DFT results

PBEsol+D3 gives the point defect Se<sub>In</sub> (q = 0) (site 2 of 2) in ε-InSe (space group P-6m2, No. 187) (+2% biaxial (0001) strain, 32-atom supercell, Se-rich conditions) (remark: doubtful: it includes the strain energy of another functional's geometry) a ΔE<sub>f</sub> of 1.3 eV. r²SCAN+D4 gives a sheet of In2SeS (space group P-3m1) (1 layer) a computed band-gap energy of 2.1 eV. LDA predicts that hexagonal S4 Ta1 W1 (space group P-6m2, No. 187) (remark: doubtful: it includes the strain energy of another functional's geometry) has a formation enthalpy of -1.1 eV atom⁻¹. PBEsol gives monoclinic Co1 Fe1 Ni1 (space group C2/m, No. 12) an average volume per atom of 11 Å³ per atom. PBE predicts that Sn3Si2GeO12 (space group P2) has a hole conductivity effective mass (directional harmonic mean) of 2.997 m₀. r2SCAN predicts that GaSb (space group P3m1) has a unit cell dimension a of 4.323 angstrom and a c of 7.127 angstrom. PBEsol gives the point defect In<sub>Sb</sub> in rhombohedral Sb (1 of 32 replaced) (remark: doubtful: it includes the strain energy of another functional's geometry) a ΔE<sub>sub</sub> of 0.2 eV. PBE predicts that the point defect Sb<sub>Sn</sub> in cubic Ge4 Si1 Sn3 (space group P-43m, No. 215) (1 of 12 replaced) (remark: doubtful) has a density of states within about 0.4 eV of the Fermi energy of 0.142 states/eV per atom. rev-vdW-DF2 gives a 2D sheet of rhombohedral C (space group R-3m, No. 166) (1L) a cleaving energy of 0.3 J m⁻². PBE gives the point defect Vac<sub>Hf</sub> (q = 0) (site 1 of 2) in monoclinic Hf2 N3 Ti1 (space group C2/m, No. 12) (36 atoms/cell) a mean outward NN displacement Δr around the defect of 0.073 angstrom and a maximum displacement of a host atom from its unrelaxed position of 0.106 angstrom. PET-OMat-S (machine-learned potential) predicts that the point defect Hf<sub>i</sub> (q = 0) in tetragonal Bi1 Hf1 Pt1 (space group I4mm, No. 107) (27-atom supercell, elemental reference states) has a ΔE<sub>f</sub> of 1.5 eV. PW91 gives the point defect Vac<sub>Ge</sub> (q = 0) (site 6 of 9) in rhombohedral Ge9 Sn1 (space group R3m, No. 160) (30 atoms/cell) a density of states within about 0.4 eV of the Fermi energy of 0.228 states/eV per atom. PBE predicts that orthorhombic Ba1 Co1 Mn1 O5 Sr1 (space group Pmmm, No. 47) has a formation enthalpy of -2.0 eV atom⁻¹. PBE0@PBE predicts that cubic Cl6 Cs1 Rb1 Sn1 (space group F-43m, No. 216) has a computed band-gap energy of 4.7 eV. LDA gives a thin film exposing the (110) face of Co1 Si1 (thickness t ≈ 10 Å) a density of states within about 0.2 eV of the Fermi energy of 0.790 states/eV per atom, a spin polarisation near the Fermi level of -3.17 % and a largest local magnetic moment (spin contribution) of 0.351 μ_B. PBE gives orthorhombic O3 Pd1 Sr2 (space group Immm, No. 71) a unit cell dimension a of 3.586 angstrom, a length of lattice vector b of 4.032 angstrom, a c of 12.89 angstrom, a ρ<sub>calc</sub> of 5.876 g/cm3, a ⟨d<sub>NN</sub>⟩ of 2.189 angstrom and a shortest interatomic distance d<sub>min</sub> of 2.016 angstrom. When it is measured, a = 3.539, b = 3.985, c = 12.847 Å (diffraction, on the paper's own axes) and the density is 6.06 g/cm³ (X-ray density, X-ray powder diffraction). PBE predicts that the point defect Pt<sub>Li</sub> in rock-salt LiCl (space group Fm-3m, No. 225) (1 of 16 replaced) has a computed maximum bandgap in the neighbourhood of the Fermi energy of 1.898 eV and a computed E<sub>gap</sub> (HOMO-LUMO) of 0.675 eV. In experiments on undoped LiCl (Fm-3m), the band gap is 9.5 eV (approximate, exciton absorption not clearly separated, optical absorption). PBEsol predicts that the (11-20) face of trigonal Fe1 Mo2 (space group P-3m1, No. 164) (4.3 Å thick film) has a ⟨d<sub>NN</sub>⟩ of 2.499 angstrom, a slab thickness between the outermost nuclei of 2.073 angstrom and a shortest interatomic distance d<sub>min</sub> of 2.491 angstrom. PBE predicts that the point defect C<sub>i</sub> (q = 0) in tetragonal N4 Nb1 Ti3 (space group P4/mmm, No. 123) (32 atoms/cell) has a density of states within about 0.4 eV of the Fermi energy of 0.410 states/eV per atom. r2SCAN gives monoclinic Al1 O4 P1 (space group P2<sub>1</sub>, No. 4) a computed band-gap energy of 6.0 eV. Experimentally, Al1 O4 P1 (phase not stated) has an optical gap of 8.1 eV. PBE+D3(BJ) predicts that a 2D sheet of orthorhombic Sb2 Se3 (space group Pnma, No. 62) (1L) has a ⟨d<sub>NN</sub>⟩ of 2.716 angstrom, a vertical distance between the top and bottom atoms of 6.252 angstrom, a unit cell dimension a of 3.991 angstrom and a length of lattice vector b of 9.715 angstrom. r²SCAN+SOC predicts that trigonal C3 Nb1 Ta2 (space group P-3m1, No. 164) has a density of states within about 0.4 eV of the Fermi energy of 0.308 states/eV per atom. PET-OMAD-S (machine-learned potential) gives HfSc2N3 (space group Immm) a G<sub>H</sub> of 176.3 GPa, a Hill Young's modulus E<sub>H</sub> of 413.8 GPa, a maximum zone-centre phonon frequency ω<sub>max</sub> of the modelled cell of 582.4 cm-1, an energy relative to the composition-weighted average of HfN and ScN in their Fm-3m forms of -82.41 meV per atom, a Poisson's ratio (Voigt–Reuss–Hill average) of 0.174 and a longitudinal acoustic velocity (polycrystalline average) of 7.614 km/s. HSE06@PBE predicts that GaAlO3 (space group Cm) has a computed band-gap energy of 5.0 eV. As measured, GaAlO3 (alloy, R-3c) has a band gap of 6.45 eV (film, XPS energy-loss onset). revTPSS predicts that herzenbergite (SnS) has a computed band-gap energy of 0.9 eV. As measured, SnS (Pnma) has a band gap of 1.16 eV (orthorhombic (GeS-type, Pnma), single crystal, 20 K, x-polarised optical absorption). LDA gives a 2D sheet of monoclinic Ge1 Se4 Sn1 (space group P2/m, No. 10) (1L) a valence band maximum below the vacuum level of 5.9 eV. PBEsol predicts that the (1 1 1) face of fluorite-type CoSi<sub>2</sub> (15.3 Å thick film) has a ⟨d<sub>NN</sub>⟩ of 2.288 angstrom, a slab thickness between the outermost nuclei of 13.62 angstrom and a shortest interatomic distance d<sub>min</sub> of 2.269 angstrom. PBE gives triclinic N1 O7 Si4 (space group P1, No. 1) (close dopant pair) a d<sub>min</sub>(N–N) of 2.594 angstrom. HSE06 gives orthorhombic Pd1 S1 Se1 (space group Pca2<sub>1</sub>, No. 29) a computed maximum bandgap in the neighbourhood of the Fermi energy of 0.816 eV and a computed E<sub>gap</sub> (HOMO-LUMO) of 0.816 eV. As measured, Pd1 S1 Se1 (PdS2 type) has a band gap of 0.65 eV. revPBE predicts that zinc-blende CdSe has a computed direct band gap of 0.611 eV. Experiment gives it a band gap of 1.7 eV (sphalerite, 300 K, direct). SevenNet-0 (machine-learned potential) predicts that monoclinic F8 Li1 Na1 Sc2 (space group P2/m, No. 10) has a formation enthalpy of -3.5 eV atom⁻¹. PBE gives orthorhombic Al1 As3 Ga1 In1 (space group Imm2, No. 44) a formation enthalpy of -0.3 eV atom⁻¹.